Calculated properties

Calculations on the (100) surface of Ta2Si (I4/mcm) (6.1 Å film) with r2SCAN yield an electron work function of 3.86 eV. With MVS, we obtain for the (110) surface of RuRhAl2 (Fm-3m) (8.4 Å film) a D(E) averaged from about 0.2 eV below to about 0.2 eV above E_F of 0.480 states/eV per atom. Calculations on Mn substituting for Zn in Zn2AlTe4 (P-42m) (1 in 8) with optB86b-vdW yield a D(E) averaged from about 0.4 eV below to about 0.4 eV above E_F of 0.505 states/eV per atom, a spin polarisation near the Fermi level of 16.33 %, a total magnetization of the cell of 2.574 μB and a maximum spin magnetic moment on a single atom of 3.693 μB. Calculations on a (11-20)-oriented slab of FrLuS2 (thickness ≈ 8 Å, indices referred to the ordered cell, Cs substituted for the outermost Fr) with HSE06 yield a calculated E_gap of 3.31 eV. Calculations on Ba2CaSeO6 (Fm-3m) with r2SCAN yield a ΔE_f of -2.38 eV atom⁻¹. Calculations on the (001) surface of MgYPd (Pnma) (12.8 Å film) with PET-MAD-S 1.6 (machine-learned potential) yield a specific surface energy of 1.20 J/m2. When BaGa4 (I4/mmm) is measured, a = 4.566, c = 10.778 Å (powder X-ray diffraction). Calculations on BaGa4 (No. 139) with r2SCAN yield a cell length a of 4.569 Å and a lattice parameter c of 10.72 Å. Calculations on a selenium substitutional on magnesium (Se(Mg)) in alpha-magnesium nitride (substitution level 1/24) with HSE06 yield a substitution energy E_sub of 4.71 eV. With HSEsol, we obtain for a (110) slab of Y2CoZn (No. 123) (slab thickness = 4.8 Å) a magnetic moment per atom of 0.18 μB/atom. With SCAN, we obtain for GeSi3C3Sn (No. 156) a D(E) averaged from about 0.4 eV below to about 0.4 eV above E_F of 0.114 states/eV per atom. With PET-OMat-S (machine-learned potential), we obtain for Zn3SeTe2 (P63mc) a Hill-averaged shear modulus G_H of 21.85 GPa, an E_Hill of 56.44 GPa, a C11 of 76.38 GPa, a C12 of 35.18 GPa, a C13 of 22.08 GPa and a C33 of 95.49 GPa. Calculations on a lithium substitutional on niobium (Li(Nb)) in cubic perovskite BaNbO3 (No. 221) (substitution level 1/8) with PBEsol (remark: doubtful) yield a D(E) averaged from about 0.4 eV below to about 0.4 eV above E_F of 0.235 states/eV per atom.